DFT results

At the HSE06@PBE level, the rubidium potassium platinum iodide RbKPtI₆ in F4̄3m (ε = +1.5% along [111], all other strain components zero) shows a theoretical band gap of 0.99 eV. According to WC, cubic strontium nickel tungstate in Fm3̄m has a theoretical band gap of 1.00 eV. Experiment gives Sr2NiWO6 (I4/m) a band gap of 3.3 eV (powder, UV-vis diffuse reflectance). According to r²SCAN+D3(BJ), GeS2 in Ibam has a theoretical band gap of 2.22 eV. As measured, GeS2 (amorphous) has an optical gap of 3.07 eV (298 K, Tauc gap). At the GW (G0W0@PBEsol) level, ScInN2 in P4/mmm shows a theoretical band gap of 1.10 eV. According to GLLB-SC, the indium aluminum nitride InAlN₂ in P3m1 (fixed GaAlN₂ cell) has a theoretical band gap of 1.59 eV. When Al0.5In0.5N (alloy, wurtzite, P63mc) is measured, the optical gap is 2.56 eV (film, sputtered on sapphire, degenerate n-type 10^20-10^21 cm-3, Burstein-Moss shifted). At the PBE+D3(BJ) level, the hafnium zirconium selenide Hf₂ZrSe₆ in P3̄m1 ((0001)-plane biaxial strain: -2%) shows a theoretical band gap of 0.00 eV. At the HSE06@PBE level, germania (GeO₂) in Ima2 shows a theoretical band gap of 5.52 eV. In experiments on GeO2 (amorphous), the optical gap is 5.63 eV. According to mBJ, chalcopyrite zinc silicon arsenide has a theoretical band gap of 1.75 eV. Experiment gives ZnSiAs2 (I-42d) a band gap of 1.7 eV (chalcopyrite, 298 K). According to r2SCAN meta-GGA, the yttrium scandium nitride YSc₄N₅ in I4/m (under biaxial strain of +2% in the (110) plane, other dimensions fixed) has a theoretical band gap of 0.41 eV. At the HSE06@PBE level, Ba2In2O5 in Ima2 (-2% uniaxial strain along [100]) shows a theoretical band gap of 2.37 eV. Measurements on Ba2In2O5 (Ima2) find an optical gap of 2.94 eV (at an unstated temperature, by diffuse reflectance spectroscopy, on a polycrystal). According to rev-vdW-DF2, the molybdenum rhenium sulfide Mo₃ReS₈ in Pmm2 ((010)-plane biaxial strain: -2%) has a theoretical band gap of 0.00 eV. At the PBE+D4 level, the indium gallium arsenide InGaAs₂ in P3m1 shows a theoretical band gap of 0.00 eV. In the lab, Ga0.5In0.5As (alloy) shows a band gap of 0.8 eV (polycrystal, 100 K, direct, n = 5e16 to 2.5e18 cm-3, photoconductivity). At the optB88-vdW level, HfZrCl8 in P-1 (-3.6% biaxial strain in the (100) plane, other dimensions held) shows a theoretical band gap of 3.35 eV. According to HSE06 hybrid DFT, palladium(II) oxide (PdO) in P6₃mc has a theoretical band gap of 0.00 eV. Measurements on PdO (P42/mmc) find a band gap of 0.8 eV. At the PBE+SOC level, a sheet of MoS2 shows a theoretical band gap of 1.73 eV. At the r2SCAN meta-GGA level, Ru₂Sr₃O₅Br₂ in I4/mmm ((001)-plane biaxial strain: +1.5%) shows a theoretical band gap of 0.00 eV.